Calculated properties

At the GGA-PBEsol level, Al3Rh2Mn (P4/mmm, tetragonal) (under biaxial strain of -0.75% in the (001) plane) shows a mean density of states in a window of roughly ±0.2 eV centred on E_F of 0.469 states/eV per atom, a spin polarization near E_F of -57.54 %, a maximum spin magnetic moment on a single atom of 1.754 Bohr magnetons, an elastic strain energy of 1.305 meV per atom and a ⟨σ_∥⟩ (tension positive) of -2.542 GPa.
At the GGA-PBEsol level, InRh2Zn (Fm-3m, cubic) (cell parameters taken from LiRh2In) (remark: doubtful) shows a Fermi velocity averaged over the Fermi surface of 6.822 10⁵ m/s.
At the r²SCAN level, Cd3Mg2Se3Te2 (R3m, rhombohedral) shows an enthalpy of formation of -0.91 eV per atom.
At the MACE-MPA-0 (machine-learned potential) level, Al3Bi2SbO6 (C2/m) shows a G_H of 57.27 GPa, a Young's modulus (Voigt–Reuss–Hill average) of 153.3 GPa, a maximum phonon frequency at Γ (simulation cell) of 583.0 cm-1, an AlBiO2–AlSbO2 mixing energy (C2/m endmembers as reference) of 0.204 meV per atom, a Poisson's ratio (Voigt–Reuss–Hill average) of 0.338 and a polycrystalline longitudinal elastic wave velocity v_l of 5.696 km s⁻¹.
According to vdW-DF2, SiBr4 (I-42m, tetragonal) (P = 4 GPa) has an average volume per atom of 28.3 Å^3/atom. In the lab, SiBr4 (P21/c) at ambient pressure shows a volume of 33.91 Å³/atom (147 K, diffraction).
According to HSE06, MgCdSe2 (P-4m2) (remark: doubtful: it includes the strain energy of another functional's geometry) has a MgSe–CdSe mixing energy (F-43m endmembers as reference) of 0.707 meV per atom.
According to MACE-MPA-0 (machine-learned potential), AlVSc2N (P4/mmm, tetragonal) has a B_0 of 120 GPa.
At the r²SCAN level, TiAg2In4 (P4/mmm) shows a 300 K lattice-scattering resistivity in the basal plane of 20.41 micro-ohm cm, a c-axis ρ_e-ph at 300 K of 36.70 micro-ohm cm, an electron-phonon mass enhancement parameter λ of 0.422 and an electronic mean free path ℓ at 300 K of 8.192 nm.